{"compound": "HfVN2", "space_group": "P-6m2", "method": "PET-OMat-S (machine-learned potential)", "remark": "without LO-TO splitting", "top zone-centre optical mode [cm-1]": 664}
{"compound": "RbYS2", "space_group": "R-3m", "system": "+2% biaxial strain in the (11-20) plane", "method": "DFT-PBE", "remark": "without LO-TO splitting", "top zone-centre optical mode [cm-1]": 256}
{"compound": "Ag2CuAl", "space_group": "Pmm2", "method": "DFT-PBEsol", "remark": "without LO-TO splitting", "top zone-centre optical mode [cm-1]": 272}
{"compound": "B3 aluminium phosphide", "system": "ε_biax = +1.5% in the (001) plane", "method": "PET-OMAD-S (machine-learned potential)", "remark": "without LO-TO splitting", "top zone-centre optical mode [cm-1]": 426, "experiment": "unstrained AlP (zincblende, F-43m): zone-centre TO phonon = 54.5 meV"}
{"compound": "In4Te2SeS", "space_group": "P3m1", "method": "PBE+D3(BJ)", "remark": "without LO-TO splitting", "top zone-centre optical mode [cm-1]": 226}
{"compound": "SnSi3Ge4", "space_group": "Amm2", "system": "ε_biax = -2% in the (001) plane", "method": "DFT-PBE", "remark": "without LO-TO splitting", "top zone-centre optical mode [cm-1]": 392}
{"compound": "hcp scandium", "method": "WC", "remark": "without LO-TO splitting", "top zone-centre optical mode [cm-1]": 232, "experiment": "highest zone-centre phonon = 230.5 cm⁻¹ (inelastic neutron scattering)"}
{"compound": "cesium hexafluorohafnate", "space_group": "Fm-3m", "system": "at a pressure of 5 GPa", "method": "DFT-PBEsol", "remark": "without LO-TO splitting", "top zone-centre optical mode [cm-1]": 598}
{"compound": "Sr2ZrTiO6", "space_group": "P4/mmm", "method": "SevenNet-0 (machine-learned potential)", "remark": "without LO-TO splitting", "top zone-centre optical mode [cm-1]": 794}
{"compound": "Na3Cl2I", "space_group": "P-3m1", "system": "+0.8% biaxial strain in the (0001) plane", "method": "DFT-PBE", "remark": "without LO-TO splitting", "top zone-centre optical mode [cm-1]": 205}
{"compound": "Sr3HfNb2O9", "space_group": "P4/mmm", "method": "CHGNet 0.3.0 (machine-learned potential)", "remark": "without LO-TO splitting", "top zone-centre optical mode [cm-1]": 685}
{"compound": "In2SeS", "system": "free-standing 2D crystal", "method": "DFT-PBEsol", "remark": "without LO-TO splitting", "top zone-centre optical mode [cm-1]": 276}